## strontium lead silicide (SrPbSi) (Pnma)
TASK results
electronic density of states near the Fermi level (within about 0.4 eV): 0.451 states/eV per atom

## intermetallic Y2AuPd3 (P4mm)
SevenNet-0 (machine-learned potential) results
lowest q = 0 optical phonon frequency ν_opt (minus sign if imaginary): 46.59 cm-1

## calcium lanthanum ruthenium oxide (Ca2LaRuO6) (C2/m)
GGA-PBEsol results
atomic volume: 13.7 Å^3/atom

## Ba6K3O3P2Sb (C2/m)
LDA results
hole effective mass (harmonic mean over directions): 0.222 m0

## AlB2Fe2 MAB phase
WC results
electronic density of states near the Fermi level (within about 0.2 eV): 0.421 states/eV per atom
spin polarization near EF: -10.82 %
maximum atom-resolved spin moment: 1.317 μB
lab value: ordered moment = 1.3 μB (for Fe, at 8 K, by neutron diffraction, on a powder)

## intermetallic VMn (Imma)
LDA results
ΔHf: -0.24 eV per atom

## intermetallic Fe2Pt2MnNi2 (C2/m)
PBEsol+DMFT results
maximum long-time d-shell magnetic moment in the paramagnetic phase: 3.471 μB
largest instantaneous d-shell magnetic moment: 3.655 μB

## Sr2ScNbO6 (P4/mbm)
r²SCAN results
ΔHf: -3.40 eV per atom

## palladium germanide (PdGe2) (Cmce)
r²SCAN results
electronic density of states near the Fermi level (within about 0.4 eV): 0.335 states/eV per atom
Hill-averaged shear modulus GH: 33.16 GPa
Hill-averaged Young's modulus: 90.80 GPa
VRH Poisson's ratio: 0.369
polycrystalline longitudinal sound velocity: 4.466 km/s
polycrystalline transverse sound velocity: 2.034 km/s

## intermetallic Cu6BiSn (P-6m2)
r²SCAN results
electronic density of states near the Fermi level (within about 0.2 eV): 0.267 states/eV per atom

## bismuth gallium aluminum nitride (BiGa2AlN4) (Ama2)
r²SCAN-L results
hole effective mass (harmonic mean over directions): 0.940 m0

## Ag2CdGeSeTe3 (Ama2)
r²SCAN results
atomic volume: 30.8 Å^3/atom

## FeIn3 (P42/mnm), on the lattice of RuIn3
HSE results
theoretical E_gap: 0.00 eV

## Sr4In2Ge2BiAs (Pm)
GGA-PBEsol results
ΔHf: -0.64 eV per atom

## lanthanum lead iodide (La2PbI2) (R-3m), -0.5% biaxial strain in the (001) plane
vdW-DF3-opt1 results
atomic volume: 39.2 Å^3/atom

## intermetallic Re4FeAl5 (P4/mmm)
PBEsol+SOC results
electronic density of states near the Fermi level (within about 0.2 eV): 1.017 states/eV per atom